r²SCAN+rVV10 gives ScAu2In in Fm-3m an average volume per atom of 18.8 Å³ per atom. Measurements on ScAu2In (Fm-3m) find a volume of 18.73 Å³/atom (diffraction).
r²SCAN+rVV10 gives LiLa(CN2)2 in P2_1/m a modulus of rigidity of 27 GPa and a Young's modulus of elasticity of 74 GPa.
r²SCAN+U ΔSCF, scaled to measurement gives Ca2YSbO6 in R-3 an estimated energy of the first Ce³⁺ 4f–5d absorption band of 2.94 eV.
r²SCAN gives cubic perovskite BaNpO3 a density of 8.05 g/cm3, an E_hull (compound itself excluded from the hull) of 44 meV per atom and a crystal binding energy relative to isolated atoms of 6.37 eV/atom.